We ran r²SCAN on orthorhombic LaY3B24 in No. 65 and found that its lanthanum 5d occupation number per atom is 1.6, its occupied La 5d band center relative to the Fermi level is -5.27 eV, its lanthanum 4f occupation number per atom is 0.3, its occupied La 4f band center relative to the Fermi level is -2.60 eV, its yttrium 4d occupation number per atom is 1.6 and its occupied Y 4d band center relative to the Fermi level is -4.44 eV. We ran r²SCAN+rVV10 on Ba6AuP3 in P21/m and found that its VB1–VB2 splitting is 0.01 eV. When tetragonal ScCo2P2 in No. 139 is calculated with r²SCAN, the largest spin magnetic moment in an atom-centered sphere is 0.75 μB. We ran HSE on orthorhombic KCuZrS3 in No. 63 and found that its calculated E_gap is 1.49 eV. Measurements on it find a band gap of 1.4 eV (powder, diffuse reflectance).